Simulation summary

Calculations on the (311) surface of L12 Fe3Pt (Pm-3m) (5.5 Å film) with r2SCAN+rVV10 yield a density of states within about 0.2 eV of the Fermi level of 0.673 states/eV per atom, a spin polarisation near the Fermi level of -53.24 % and a largest spin moment on one atom of 3.308 μB.

Calculations on a two-dimensional crystal of ordered In0.25Ga0.75Te0.25Se0.75 (Cm) (1-layer) with HSE06+D3 yield a mean distance to the nearest neighbour of 2.518 Å, a height between the outermost atoms of 5.241 Å, a lattice constant a of 3.898 Å and a lattice constant b of 6.751 Å.

With DFT-r2SCAN, we obtain for the (100) surface of orthorhombic LaYO3 (Pnma) (12.1 Å film) an electron affinity of 1.77 eV.

Calculations on the (10-10) face of BaSr2Ag6 (P6/mmm) (7.1 Å thick film) with PET-OMat-S (machine-learned potential) yield a surface energy of 0.58 J/m2.

With r2SCAN+D3(BJ), we obtain for a two-dimensional crystal of LiCN4H2O (P-1) (thickness of 2 layers) a cleavage energy of 0.71 J/m2.

Calculations on a neutral S vacancy (site 1 of 4) in KYGeS4 (P21) (28-atom cell, from the pure elements) with DFT-HSE06 (remark: doubtful: it includes the strain energy of another functional's geometry) yield a formation energy of 1.86 eV.

With DFT-HSE06, we obtain for an I-for-Te substitution (ITe) (site 1 of 2) in Cu2CdGeSTe3 (Cm) (substituted fraction x = 1/12) (remark: doubtful) a calculated widest gap near the Fermi level of 0.359 eV.

With DFT-PBEsol, we obtain for a neutral Se-on-Te antisite in a sheet of In2SSeTe (35-atom cell) (remark: doubtful) a work function of 4.99 eV.

Calculations on neutral antisite Ga on the Sb sublattice (GaSb) (site 2 of 3) in In3Ga3PSb5 (Pmm2) (24-atom cell, μi = μi(pure element)) with DFT-HSE06 (remark: doubtful: it includes the strain energy of another functional's geometry) yield a formation energy of 1.74 eV.

With DFT-PBEsol, we obtain for the (1 1 0) face of TaCu2Al (P4/mmm) (8.1 Å thick film) (remark: doubtful) a density of states within about 0.2 eV of the Fermi level of 0.563 states/eV per atom.

With DFT (LDA), we obtain for the (11-20) face of SrSn2Te3 (P-3m1) (11.3 Å thick film) (remark: doubtful: it includes the strain energy of another functional's geometry) a surface energy of 0.54 J/m2.

With WC, we obtain for K3AgH4 (Imm2) a mean electron effective mass of 0.70 m_e.

With r2SCAN+SOC, we obtain for a neutral Y vacancy in LaYAgZn (P4mm) (32-atom cell) a density of states within about 0.4 eV of the Fermi level of 0.839 states/eV per atom.

Calculations on HoAuPb (F-43m) with DFT-r2SCAN yield a formation energy of -0.78 eV/atom.

Calculations on a neutral Mo self-interstitial (Mo_i) in TlMo2O2Cl7 (P-1) (24-atom supercell) with DFT-PBEsol (remark: doubtful) yield a calculated gap between filled and empty levels of 0.203 eV.

With DFT-r2SCAN, we obtain for Hf2CrN3 (Immm) a net magnetic moment of 0.43 μB/atom.

With r2SCAN+D3(BJ), we obtain for Na2TeI6 (R-3) a shear modulus (Hill average) of 6.73 GPa, a Young's modulus (Hill average) of 16.98 GPa, an elastic constant C11 of 24.83 GPa, an elastic constant C12 of 7.65 GPa, an elastic constant C13 of 6.71 GPa and an elastic constant C33 of 17.18 GPa.

Calculations on CuAlSSe (Cc) with r2SCAN+D3(BJ)-ATM yield a calculated widest gap near the Fermi level of 1.944 eV and a calculated gap between filled and empty levels of 1.944 eV.

With TPSS, we obtain for AuGa (Pnma) a density of states within about 0.4 eV of the Fermi level of 0.257 states/eV per atom.

Calculations on the (1 0 1) face of CaMnSb2 (P4/nmm) (7.9 Å thick film) with MACE-MPA-0 (machine-learned potential) (remark: not the ground state) yield a surface energy of 0.48 J/m2.

Calculations on FeAg4Pd2Cu2 (Cm) with DFT-r2SCAN yield a density of states within about 0.4 eV of the Fermi level of 0.454 states/eV per atom, a spin polarisation near the Fermi level of -43.51 % and a largest spin moment on one atom of 3.284 μB.

Calculations on the (11-20) face of NaTl2CrCl6 (P-3m1) (10.3 Å thick film) with DFT-PBEsol yield a surface energy of 0.10 J/m2.

With optPBE-vdW, we obtain for a Ga-for-In substitution (GaIn) in D019 Ti3In (P63/mmc) (substituted fraction x = 1/6) a substitution energy of -0.65 eV.

Calculations on HgTe (mercury telluride) (F-43m) with B1WC yield a calculated widest gap near the Fermi level of 0.409 eV and a calculated gap between filled and empty levels of 0.409 eV. Experimentally, it has a band gap of 0 eV (a semimetal, at an unstated temperature).

Calculations on LiSr3NbO6 (R-3c) with DFT-PBEsol yield a calculated widest gap near the Fermi level of 3.411 eV and a calculated gap between filled and empty levels of 3.411 eV.

Calculations on a La-for-Sc substitution (LaSc) (next to 10 Cu and 8 Ni) in Sc2Ni5Cu5 (Pmmm) (substituted fraction x = 1/4) with DFT-r2SCAN yield a substitution energy of -0.13 eV.

Calculations on the (0 1 0) face of Y2Te3 (yttrium(III) telluride) (Fddd) (12.1 Å thick film) with AM05 yield an ionization energy of 4.83 eV.

Calculations on a neutral S interstitial in CdZnS2 (P-4m2) (32-atom cell) with evGW@r2SCAN yield a calculated widest gap near the Fermi level of 2.506 eV and a calculated gap between filled and empty levels of 2.506 eV.

With PET-MAD-S 1.6 (machine-learned potential), we obtain for Sc3As2S (P-3m1) a formation energy of -1.79 eV/atom.

Calculations on Cr substituting for Bi in Ba2BiTaO6 (R-3) (1 in 4) with DFT-r2SCAN yield a substitution energy of -2.22 eV.

With r2SCAN+rVV10, we obtain for a sheet of Mo3S3SeTe2 (Cm) (1 layer) a calculated band gap of 1.56 eV.

With DFT-HSE06, we obtain for K2Na2ThO4 (C2/m) a calculated band gap of 3.32 eV.